## tetragonal ThBi₂ [P4/nmm]
r2SCAN results
atomic volume: 32.2 Å³ per atom
measured: volume = 31.27 Å³/atom (diffraction)

## PbHgSe2 [R3m]
rev-vdW-DF2 results
calculated lowest direct band-gap energy E_dir: 0.825 eV

## orthorhombic MnFePdNi [Pmm2]
LDA results
electronic DOS in a window of about ±0.2 eV centered on the Fermi energy: 0.978 states/eV per atom
⟨vF⟩: 2.819 10⁵ m/s
spin polarisation in the vicinity of the Fermi level: -36.56 %
maximum site-projected spin moment: 3.171 Bohr magnetons

## PtCu5 [P-3m1]
PET-OMat-S (machine-learned potential) results
E_form: -0.04 eV per atom

## Hf2SSe3 [P3m1], As substituting for S, 1 in 4
PBEsol results
remark: doubtful: it includes the strain energy of another functional's geometry
energy of substitution: 2.54 eV

## Rh2P [Fm-3m], neutral Rh vacancy, 24-atom cell
PBEsol results
electronic DOS in a window of about ±0.4 eV centered on the Fermi energy: 0.356 states/eV per atom

## ZrSn₂S₆, P replacing S (P_S) (next to 1 Sn and 2 Zr) in a sheet, 8.33% P
LDA results
valence band maximum below the vacuum level: 6.29 eV

## nickel gallium sulfide (NiGa₂S₄), neutral Ga vacancy defect (Vac_Ga) in a sheet, 28-atom cell
PBE results
calculated energy gap between occupied and unoccupied states: 0.000 eV

## tetragonal CdHgI₄ [P4̄m2], Te replacing I (Te_I) (next to 2 Cd), 25% Te
r2SCAN+D3(BJ) results
remark: doubtful
net spin magnetic moment per cell: 0.333 Bohr magnetons
maximum site-projected spin moment: 0.185 Bohr magnetons

## rhombohedral Na₂HCl(112̄0) surface [R3̄m], 3.7 Å film
PBEsol results
valence band maximum below the vacuum level: 4.83 eV

## monoclinic In₆P₄SbAs [P2], Cd replacing In (Cd_In) (next to 1 As, 2 P and 1 Sb), 1 in 12
PBEsol results
calculated energy gap between occupied and unoccupied states: 0.000 eV

## rhombohedral LuIn₃Al₄O₁₂ [R3]
SevenNet-l3i5 (machine-learned potential) results
polycrystalline shear modulus in the Voigt-Reuss-Hill approximation: 91.41 GPa
E_Hill: 231.2 GPa
maximum zone-centre phonon frequency ω_max of the modelled cell: 696.0 cm-1
energy of mixing ΔE_mix (reference states: LuAlO₃ and InAlO₃, both in space group R3c): 3.979 meV per atom
isotropic Poisson ratio (VRH): 0.264
vL (polycrystal): 6.640 km s⁻¹